Simulation summary

Q: What does GGA-PBEsol give for the (010) facet of ordered Hf0.5Ti0.5O2 (P2_1/m) (5.8 Å thin film)?
A: The IP is 7.6 eV.

Task: estimate the PBE+D3 result for the (110) facet of B1 CsF (4.3 Å thin film).
Answer: IP 4.8 eV

Q: What does GGA-PBEsol give for the (11-20) facet of lead tin selenide (PbSn2Se3) (P-3m1) (4.2 Å thin film)?
A: The IP is 4.7 eV.

Task: estimate the LDA result for an isolated sheet of GeS2 (P4_2/nmc) (2-layer stack).
Answer: IP 5.4 eV

Q: What does HSE06@PBE give for the (11-20) surface of wurtzite GaSb (P63mc) (12.9 Å film)?
A: The IP is 4.8 eV.
In experiments on GaSb (F-43m), the ionisation energy is 4.76 eV.

Q: What does HSE06@PBE give for the (100) facet of PbGeSSe (Pmn2_1) (8.0 Å thin film)?
A: The IP is 5.0 eV.

Task: estimate the GGA-PBEsol result for the (11-20) facet of Ba2PCl (R-3m) (4.6 Å thin film).
Answer: IP 3.0 eV

Task: estimate the GGA-PBE result for the (11-20) facet of Ca2PI (R-3m) (8.6 Å thin film).
Answer: IP 3.9 eV

Task: estimate the GGA-PBEsol result for the (001) facet of scandium gallium oxide (ScGaO3) (Pnma) (7.5 Å thin film).
Answer: IP 6.6 eV

Q: What does LDA give for an isolated sheet of HfSSe (C2/m) (1 layer thick)?
A: The IP is 6.0 eV.

Q: What does HSE06@PBE give for the (001) facet of reidite (ZrSiO4) (I4_1/a) (10.5 Å thin film)?
A: The IP is 8.7 eV.

Q: What does TPSS give for a (100)-cut slab of zirconium oxide (ZrO2) (about 10 Å thick, with sulfur in place of the outermost oxygen)?
A: The IP is 6.7 eV.

Task: estimate the PBE0@PBE result for the (100) facet of Ag3PS4 (Pmn2_1) (11.3 Å thin film).
Answer: IP 6.8 eV

Q: What does HSE06@PBE give for the (10-10) surface of wurtzite AlAs (P63mc) (3.5 Å film)?
A: The IP is 6.1 eV.
Experimentally, AlAs (F-43m) has an ionisation energy of 6 eV.

Q: What does HSE06@PBE give for the (110) facet of Na2ZnGeO4 (C222_1) (10.9 Å thin film)?
A: The IP is 6.8 eV.

Task: estimate the HSE06@PBE result for the (11-20) facet of ordered GeS0.5Te0.5 (R3m) (4.0 Å thin film).
Answer: IP 5.2 eV

Q: What does GGA-PBEsol give for the (010) facet of hafnium tin oxide (HfSnO4) (Cmmm) (13.7 Å thin film)?
A: The IP is 7.4 eV.

Task: estimate the HSE06@PBE result for the (0001) facet of alpha-Rh2O3 (9.2 Å thin film).
Answer: IP 6.0 eV

Q: What does HSE03 give for the neutral point defect Se_Te (6-fold site) in a sheet of Sc2SeTe2 (supercell of 35 atoms) (remark: doubtful)?
A: The IP is 5.7 eV.

Task: estimate the PBE+D3(BJ) result for the (11-20) facet of ordered Cd0.5Hg0.5BeS2 (P3m1) (5.6 Å thin film).
Answer: IP 5.8 eV

Q: What does GGA-PBE give for the (110) facet of ordered Ge0.5Si0.5O2 (I4_1md) (4.3 Å thin film)?
A: The IP is 8.6 eV.

Task: estimate the HSE06@PBE result for a sheet of ZnGeBr6 (R3) (1 layer).
Answer: IP 7.7 eV

Task: estimate the HSE06@PBE result for the (11-20) surface of Pb2SSe (R-3m) (8.6 Å film).
Answer: IP 5.1 eV

Task: estimate the PBEsol+D3 result for a sheet of BiSb3Te6 (Pm) (2 layers).
Answer: IP 4.8 eV

Task: estimate the LDA result for the (110) facet of stishovite (SiO2) (P4_2/mnm) (8.8 Å thin film).
Answer: IP 8.0 eV
In experiments on SiO2 (amorphous), the ionisation energy is 9.4 eV.

Task: estimate the LAK result for the (110) surface of zinc-blende CdTe (F-43m) (4.7 Å film).
Answer: IP 5.6 eV
Experiment gives the (110) surface of CdTe (F-43m) an ionisation energy of 5.8 eV ((110) face).

Q: What does GGA-PBE give for the (11-20) facet of aluminum oxide (Al2O3) (R-3) (9.6 Å thin film)?
A: The IP is 7.3 eV.

Q: What does HSE06+D3(BJ) give for a sheet of rhombohedral BiI3 (R-3) (1 layer) (remark: doubtful: the k-points may have missed a band edge, or a crossing of bands)?
A: The IP is 7.1 eV.
In the lab, BiI3 (R-3) shows an ionisation energy of 6 eV (film, ultraviolet photoelectron spectroscopy).

Task: estimate the LDA result for an isolated sheet of ScBiSSeTe (remark: doubtful).
Answer: IP 5.7 eV

Q: What does r²SCAN give for the (100) facet of perovskite CaMnO3 (Pnma) (8.0 Å thin film) (remark: not the ground state)?
A: The IP is 6.1 eV.

Q: What does GGA-PBEsol give for the (110) facet of sodium silver oxide (NaAgO) (F-43m) (3.9 Å thin film)?
A: The IP is 4.8 eV.

Task: estimate the GGA-PBE result for a (100)-cut slab of magnesium fluoride (MgF2) (~9 Å thick).
Answer: IP 9.5 eV